First-principles data

Q: What does r2SCAN give for D019 Fe3Ge (+2.4% uniaxial strain along [0001])?
A: The average DOS within approximately ±0.2 eV of the Fermi level is 0.552 states/eV per atom, the spin polarization near EF is -26.07 %, the largest atomic spin magnetic moment is 2.651 μB, the E_strain is 5.445 meV/atom and the σ_uniaxial (tensile > 0) is 5.785 GPa.
In experiments on unstrained Fe3Ge (hexagonal kagome, Mn3Sn type, P63/mmc), the ordered moment is 2 μB (for Fe).

Task: estimate the rVV10 result for C6H10N2O4 (No. 72) (at 2 GPa).
Answer: volume 7.5 A^3/atom
When C6H10N2O4 (Ibam) at ambient pressure is measured, the volume is 8.17 Å³/atom (293 K, diffraction).

Q: What does PET-OMAD-S (machine-learned potential) give for Ta5Nb2 (I4/mmm)?
A: The formation energy from the elements is 0.00 eV/atom.

Q: What does MACE-MPA-0 (machine-learned potential) give for LaLi2BiS4 (No. 10)?
A: The formation energy from the elements is -1.29 eV/atom.

Q: What does MACE-MPA-0 (machine-learned potential) give for ZnAsP (No. 156) (remark: without LO-TO splitting)?
A: The maximum zone-center phonon frequency (no LO-TO splitting) is 235 1/cm.

Q: What does HSE06 give for α-WC (-1.5% biaxial strain in the (11-20) plane)?
A: The volume is 10.1 A^3/atom.
Experimentally, unstrained WC (P-6m2) has a volume of 10.38 Å³/atom (diffraction).

Q: What does PBEsol give for Ti8Ge (No. 139) (-1% uniaxial strain along [110])?
A: The average DOS within approximately ±0.2 eV of the Fermi level is 1.173 states/eV per atom, the E_strain is 0.417 meV/atom and the σ_uniaxial (tensile > 0) is -0.861 GPa.

Task: estimate the PBEsol+D3(BJ) result for Hg2ZnTe3 (No. 164).
Answer: volume 24.5 A^3/atom